Simulation summary

Sr2Pt2Al in Immm, on the lattice of Sr2Pt2Sn by hybrid DFT (HSE06) -> computed electronic band gap 0.00 eV
Ag1 I6 In1 Na1 Y1 in #146, +2% biaxial strain in the (0001) plane, other dimensions held by hybrid DFT (HSE06) -> computed electronic band gap 3.32 eV
ferroelectric orthorhombic HfO2 by HSEsol -> computed electronic band gap 5.89 eV; vs experimental value: HfO2 (phase not stated): band gap 5.9 eV
Br1 Cl5 Cs2 Ge1 in #107 by SCAN -> computed electronic band gap 2.07 eV
S4 Te3 Y4 in #12 by DFT (r2SCAN) -> computed electronic band gap 1.72 eV
As2 Ga1 in #205 by hybrid DFT (HSE06) -> computed electronic band gap 0.00 eV
BeZn3S2Se2 in Cmm2 by TASK -> computed electronic band gap 3.74 eV
Ag1 O2 Y1 in #10 by DFT (r2SCAN) -> computed electronic band gap 1.71 eV
Ga2 Se4 Zn1 in #111 by DFT (PBEsol) -> computed electronic band gap 1.19 eV; vs experimental value: Ga2 Se4 Zn1 (defective stannite, I-42m): band gap 2.32 eV (single crystal, 298 K, optical absorption)
In1 Pd3 Sr2 in #166, on the lattice of Ca2Pd3In by HSEsol -> computed electronic band gap 0.00 eV
Ag1 Al1 O2 in #33, +3% uniaxial strain along [001] by GW (G₀W₀@PBEsol) -> computed electronic band gap 2.23 eV; vs experimental value: unstrained Ag1 Al1 O2 (Pna21): band gap 2.95 eV (powder)
La1 Ru1 Si3 in #107 by mBEEF -> computed electronic band gap 0.00 eV; vs experimental value: band gap 0 eV (a metal, no gap)
NbRhSi in F-43m by DFT (LDA) -> computed electronic band gap 0.40 eV
Al1 In1 O4 Zn1 in #74 by vdW-DF -> computed electronic band gap 1.96 eV
YZrAl6 in P-6m2 by hybrid DFT (HSE06) -> computed electronic band gap 0.00 eV
PbMg4S3Se2 in C2/m by HISS+SOC -> computed electronic band gap 2.40 eV
Cd3 Mg1 S3 Se1 in #156, at 4 GPa by optB88-vdW -> computed electronic band gap 1.19 eV
Ba3 Hf1 O9 Sn1 Zr1 in #156 by PBE0+SOC -> computed electronic band gap 6.40 eV
As2 Ga1 In1 in #8, +1.5% biaxial strain in the (001) plane by HISS -> computed electronic band gap 0.99 eV; vs experimental value: Ga0.5In0.5As (alloy, F-43m): band gap 0.72 eV (polycrystal, 300 K, direct, n = 5e16 to 2.5e18 cm-3, photoconductivity)
Ca1 Cd1 Na1 P1 in #216 by DFT (r2SCAN) -> computed electronic band gap 0.16 eV
As2 Cu2 La1 Sr1 in #164 by hybrid DFT (HSE06) -> computed electronic band gap 0.00 eV
3R-InSe by PBEsol+D3 -> computed electronic band gap 0.30 eV; vs experimental value: band gap 1.29 eV (γ)
Al1 N3 Sc2 in #12, on the lattice of Sc2GaN3 by GW (G₀W₀@PBE) -> computed electronic band gap 1.37 eV
Ge1 Li2 S2 Se2 Zn1 in #5 by DFT (LDA) -> computed electronic band gap 1.59 eV
K2 La1 Te4 Y1 in #10 by r2SCAN+D3(BJ)-ATM -> computed electronic band gap 1.76 eV
PbSe2 in Pnnm by GLLB-SC -> computed electronic band gap 1.05 eV
In2Al2As3Sb in Amm2 by hybrid DFT (HSE06) -> computed electronic band gap 0.60 eV
S1 Se4 Sn2 Te3 Ti2 in #1, +1.2% shear strain between [010] and [001] by DFT (r2SCAN) -> computed electronic band gap 0.42 eV
Mo3 S5 Sn1 Te3 in #156 by HSE06+D3(BJ) -> computed electronic band gap 0.00 eV
As1 Ca2 N1 Sr1 in #123, on the lattice of SrCa2NSb by HSE12 -> computed electronic band gap 1.28 eV
SrPb3S4 in R-3m by hybrid DFT (HSE06) -> computed electronic band gap 1.46 eV
O3 W1 in #14 by hybrid DFT (HSE06) -> computed electronic band gap 3.01 eV; vs experimental value: O3 W1 (phase not stated): band gap 2.7 eV (indirect, approximate)